First-principles data

Task: estimate the DFT-HSE06 result for orthorhombic NaH$_2$(BH$_4$) [#43].
Answer: calculated E$_g$ 7.8 eV

Q: What does DFT-HSE06 give for orthorhombic K$_2$CuP [#63]?
A: The calculated E$_g$ is 1.9 eV.

Q: What does DFT-HSE06 give for MgAl2Se4 [P3m1]?
A: The calculated E$_g$ is 0.5 eV.

Q: What does DFT-HSE06 give for rhombohedral RbLuW$_2$O$_8$ [#148]?
A: The calculated E$_g$ is 6.6 eV.

Q: What does DFT-HSE06 give for monoclinic ordered ZrSe$_{2.25}$S$_{0.75}$ [#6]?
A: The calculated E$_g$ is 1.3 eV.

Q: What does DFT-HSE06 give for trigonal LiMn$_2$Zn$_2$P$_3$ [#156]?
A: The calculated E$_g$ is 0.9 eV.

Task: estimate the DFT-HSE06 result for trigonal Tl$_2$PtAs$_2$S$_6$ [#147].
Answer: calculated E$_g$ 1.5 eV

Q: What does DFT-HSE06 give for cubic RbAu [#225]?
A: The calculated E$_g$ is 2.6 eV.

As measured, AgIn5S8 (alloy, Fd-3m) has a band gap of 1.79 eV (300 K, optical absorption edge).
Q: What does DFT-HSE06 give for AgIn5S8 [F-43m]?
A: The calculated E$_g$ is 0.9 eV.

Task: estimate the DFT-HSE06 result for orthorhombic La$_2$NCl$_3$ [#72].
Answer: calculated E$_g$ 4.5 eV

Q: What does DFT-HSE06 give for monoclinic Rb$_3$SbSe$_2$F$_4$ [#5]?
A: The calculated E$_g$ is 2.6 eV.

Q: What does DFT-HSE06 give for NaSbF6 [Fm-3m]?
A: The calculated E$_g$ is 7.8 eV.

In the lab, MnTe (NiAs type, P63/mmc) shows a band gap of 1.27 eV.
Task: estimate the DFT-PBEsol result for MnTe [P63/m].
Answer: calculated E$_g$ 0.0 eV

Q: What does r2SCAN+rVV10 give for La2AcAu3Sb4 [I-42d]?
A: The calculated E$_g$ is 0.7 eV.

Q: What does DFT-HSE06 give for trigonal Cu$_3$AlS$_3$ [#162]?
A: The calculated E$_g$ is 1.2 eV.

Task: estimate the DFT-HSE06 result for Tl3YF6 [P21/c].
Answer: calculated E$_g$ 5.1 eV